{"compound": "dhcp palladium", "space_group": "P6_3/mmc, hexagonal", "system": "+0.8% uniaxial strain parallel to [11-20]", "method": "r²SCAN", "DOS within ~0.2 eV of EF [states/eV per atom]": 2.093, "average band velocity magnitude at EF [10⁵ m/s]": 2.392, "energy relative to the unstrained structure [meV per atom]": 0.215, "σ_uniaxial (tensile > 0) [GPa]": 0.506}
{"compound": "Ca2SeF2", "space_group": "I4/mmm, tetragonal", "method": "GGA-PBEsol", "me* [m0]": 0.52}
{"compound": "ScSbSe", "space_group": "P4/nmm, tetragonal", "method": "r²SCAN", "unit-cell parameter a [Å]": 3.856, "cell length c [Å]": 9.827, "ρ [g/cm³]": 5.584, "nearest-neighbor distance averaged over all atoms [Å]": 2.803, "average distance from Sb to its 5 nearest neighbors [Å]": 2.975}
{"compound": "orthorhombic yttrium indate", "measured": "YInO3 (P63cm): band gap = 3.8 eV (powder, diffuse reflectance edge)", "method": "HISS", "calculated Eg [eV]": 5.19}